When C$_{12}$I$_4$F$_6$ (P2$_1$2$_1$2) is calculated with r²SCAN+rVV10, the cell volume per atom is 18 Å3/atom. Experimentally, it has a volume of 18.38 Å³/atom (110 K, diffraction).

When RbCeSe$_4$ (P4/nbm) is calculated with r²SCAN+rVV10, the distance to the convex hull is 23 meV per atom, the atomisation energy per atom is 4.03 eV per atom and the density is 5.13 g/cm^3.

When C$_6$H$_{18}$FeHgN$_4$Sb$_2$Se$_5$ (P$\bar{1}$) is calculated with r²SCAN+rVV10, the calculated direct gap E$_g$^dir is 1.06 eV and the calculated band gap with SOC is 1.06 eV.

We ran DFT (r2SCAN) on GdScS3 (Pnma) and found that its Sc quadrupolar coupling constant C$_Q$ (absolute value) is 6.74 MHz and its highest-frequency Sc NQR line is 1.31 MHz.

When CuUBr6 (C2) is calculated with r²SCAN+U+rVV10, the distance to the convex hull is 0.0 meV per atom, the density is 5.23 g/cm^3 and the formation energy with SOC is -1.222 eV per atom.

We ran r²SCAN+U+rVV10 on CsMnBr$_2$Cl (P4/mmm) and found that its conduction-band effective mass parallel to the ab plane is 0.30 m₀ and its effective electron mass in the c direction is 0.38 m₀.

We ran hybrid DFT (HSE06) on C$_4$H$_4$O$_5$N (P$\bar{1}$) and found that its calculated band gap is 4.1 eV.

We ran DFT (r2SCAN) on BaAg5Sn2 (Immm) and found that its cell volume per atom is 24 Å3/atom.

We ran DFT (r2SCAN) on TlSc2PuO8 (Cmmm) and found that its net magnetic moment μ is 0.0 μB/atom.

When Sm$_3$CuSiS$_7$ (P6$_3$) is calculated with DFT (r2SCAN), the bulk modulus B$_0$ is 74 GPa.

When CaNi$_{12}$B$_6$ (R$\bar{3}$m) is calculated with DFT (r2SCAN), the B quadrupolar coupling constant C$_Q$ (absolute value) is 0.596 MHz and the highest-frequency B NQR line is 0.303 MHz.

We ran r²SCAN+rVV10 on RbAgRuBr$_6$ (C2) and found that its electron DOS mass m$_{de}$ is 9.5 m₀, its conduction-band effective DOS at room temperature is 7.3e+20 per cm³, its energy of the next same-spin conduction band above the lowest conduction band is 0.00 eV, its valence-band hole effective mass is 4.7 m₀, its hole DOS effective mass is 6.2 m₀ and its hole effective density of states (Nv) at room temperature is 3.9e+20 per cm³.

We ran r²SCAN+U on CuTa$_2$(P$_2$O$_7$)$_3$ (P2$_1$/c) and found that its Cu 3d orbital occupancy per atom is 9.1, its Cu 3d-band center vs. VBM (occupied states) is -2.78 eV, its Ta 5d orbital occupancy per atom is 2.3, its Ta 5d-band center vs. VBM (occupied states) is -5.72 eV, its P 3p orbital occupancy per atom is 1.1 and its P 3p-band center vs. VBM (occupied states) is -6.25 eV.

We ran DFT (r2SCAN) on norsethite barium magnesium carbonate (R$\bar{3}$m) and found that its O quadrupolar coupling constant C$_Q$ (absolute value) is 7.53 MHz and its highest-frequency O NQR line is 1.99 MHz.

When C$_{15}$H$_{12}$ClN$_3$O (P$\bar{1}$) is calculated with r²SCAN+rVV10, the conduction-band effective mass is 9.90 m₀.

We ran r²SCAN+rVV10 shifted to the HSE06 gap on Tl$_5$ScS$_4$ (C2/m) and found that its real part of the refractive index at 589 nm with the electric field 17° off the a axis is 3.69, its index of refraction along b at a wavelength of 589 nm is 3.98 and its index of refraction at 589 nm for light polarized 35° from the c-axis is 4.35.